DFT results

1. Ti2Pt2S6TeSe in P1: HSE06+D3(BJ) (remark: doubtful: it includes the strain energy of another functional's geometry) formation energy -0.9 eV atom⁻¹
2. In3Ga2Al2As7 in P1: r2SCAN meta-GGA a-axis length 4.135 Å, lattice parameter b 9.273 Å, c 10.15 Å
3. Sc4IrAl3 in Pmmm, neutral antisite Ir on the Sc sublattice (next to 4 Al, 4 Ir and 6 Sc), cell size N_atoms = 32: DFT (PBEsol) electronic DOS in a window of about ±0.4 eV centered on the Fermi energy 0.463 states/eV per atom
4. Al5P2As2Sb in Cm, (010) surface, 4.0 Å film: HSE12s (remark: doubtful: it includes the strain energy of another functional's geometry) surface energy 0.7 J/m2
5. Mg9InGa2 in P4/mmm, Ge at the Ga position, x_Ge = 25%: r2SCAN meta-GGA electronic DOS in a window of about ±0.4 eV centered on the Fermi energy 0.360 states/eV per atom
6. HfWO4 in P4/nmm: r2SCAN meta-GGA a-axis length 3.548 Å, c 9.793 Å, density 11.48 g/cm3, nearest-neighbor distance averaged over all atoms 2.148 Å, shortest nearest-neighbor distance 2.135 Å
7. HfPd14Al in P4/mmm, neutral Pd vacancy (site 3 of 5), 32-atom supercell, referenced to the pure elements: r2SCAN meta-GGA ΔEf 1.6 eV
8. L12 MnPt3 in Pm-3m, Ni at the Mn position, substituted fraction x = 1/8: PBEsol+DMFT maximum dynamically screened moment of a d shell in the paramagnetic state 3.892 μ_B, maximum equal-time d-shell moment 4.006 μ_B
9. TaNi9Sb2 in P4/mmm, W at the Ta position, substituted fraction x = 1/4: DFT (PBEsol) electronic DOS in a window of about ±0.4 eV centered on the Fermi energy 0.725 states/eV per atom
10. Ta2RuAl3 in P63/mmc, (10-10) surface plane, 13.3 Å thick: HSE06 hybrid DFT vacuum work function 4.1 eV
11. Hf6HgBiPb in P-6: HISS (remark: doubtful) energy relative to the composition-weighted average of Hf6HgBi2 and Hf6HgPb2 in their P-62m forms -1.122 meV per atom
12. Sc2PbZrO6 in R3, neutral Zr vacancy, 70-atom cell, from the pure elements: HSE06 hybrid DFT ΔEf 12.5 eV
13. La2Ni3Ge in P-6m2, (11-20) surface, 4.1 Å film: r²SCAN+rVV10 computed electronic band gap 0.0 eV
14. SnTe3 in P4/mmm, (110) surface plane, 18.9 Å thick: DFT (PBEsol) electronic DOS in a window of about ±0.2 eV centered on the Fermi energy 0.440 states/eV per atom
15. Zr6BSb2 in P-62m: vdW-DF-C09 computed electronic band gap 0.0 eV
16. AuSn4, (001) film, about 10 Å thick, with In for the outermost Sn: r2SCAN meta-GGA vacuum work function 3.9 eV
17. Ca2Pd2Cu in Immm, neutral Pd vacancy, 30-atom supercell, referenced to the pure elements: r²SCAN+SOC (remark: doubtful: it includes the strain energy of another functional's geometry) ΔEf 1.9 eV
18. CsRbCaCl4 in I4mm, (100) surface plane, 5.3 Å thick: HSE06 hybrid DFT E_vac − E_VBM 7.2 eV
19. Y3Ge2 in P4/mbm, (100) surface plane, 3.8 Å thick: HSE06 hybrid DFT (remark: doubtful: it includes the strain energy of another functional's geometry) surface energy 1.4 J/m2
20. FePdNi in I4mm: DFT (PBEsol) electronic DOS in a window of about ±0.4 eV centered on the Fermi energy 0.891 states/eV per atom, spin polarization P close to the Fermi level -47.92 %, maximum site-projected spin moment 2.821 μ_B
21. Pt2Ga2Al in P-3m1, Sn substituting for Ga, 1 in 18: r²SCAN+SOC electronic DOS in a window of about ±0.4 eV centered on the Fermi energy 0.181 states/eV per atom
22. cubic MgO2: HISS computed electronic band gap 7.8 eV; vs experiment: MgO2 (Pa-3): optical gap 4.41 eV (nanostructure, UV-Vis absorption)
23. Ga6AlAs7 in C2, neutral F at an interstitial site, 56-atom supercell, referenced to the pure elements: optPBE-vdW (remark: doubtful: it includes the strain energy of another functional's geometry) ΔEf -2.4 eV
24. Y3Zn2Al3 in Cmcm, neutral Y interstitial, 48-atom supercell, referenced to the pure elements: HSE06 hybrid DFT (remark: doubtful: it includes the strain energy of another functional's geometry) ΔEf 2.1 eV
25. Na5H4F in R-3m, neutral H vacancy (site 2 of 2), cell size N_atoms = 40: r2SCAN meta-GGA total magnetization of the cell 1 μ_B, maximum site-projected spin moment 0.021 μ_B
26. MoRh in P4/mmm: r2SCAN meta-GGA formation energy -0.2 eV atom⁻¹
27. Sr2AsPF2 in Pm: DFT (PBEsol) (remark: doubtful: it relaxed to a cell whose proportions differ from the given one's by over 8%) mean atomic volume 19 Å³ per atom
28. PtNi2Cu5 in I4/mmm: DFT (PBEsol) (remark: without LO-TO splitting) ω_max(Γ) 273 cm-1
29. Sc2Mn2CSi2 in I4/mmm, Nb at the Sc position, substituted fraction x = 1/10: DFT (PBEsol) electronic DOS in a window of about ±0.4 eV centered on the Fermi energy 0.767 states/eV per atom, spin polarization P close to the Fermi level -4.27 %, total magnetization of the cell 5.724 μ_B, maximum site-projected spin moment 0.607 μ_B
30. MgNi5 in Cmmm: PET-OMat-S (machine-learned potential) mean atomic volume 12 Å³ per atom
31. Zr2Nb3Fe in R-3m: TASK electronic DOS in a window of about ±0.4 eV centered on the Fermi energy 0.793 states/eV per atom
32. ThCr2Si2-type HoFe2Si2 in I4/mmm, (100) surface, 3.9 Å film: DFT (PBEsol) nearest-neighbor distance averaged over all atoms 2.387 Å, shortest nearest-neighbor distance 2.310 Å